Measurements on GeO2 (P42/mnm) find a band gap of 4.6 eV (rutile, single crystal, spectroscopic ellipsometry). LDA gives rutile GeO2 a calculated band gap of 1.51 eV. In the lab, BaS3 (P-421m) shows a band gap of 2.51 eV (nanostructure, diffuse reflectance). HSE06@PBE predicts that tetragonal BaS3 in P-42_1m, No. 113 (-2% biaxial strain in the (110) plane) has a calculated band gap of 2.30 eV.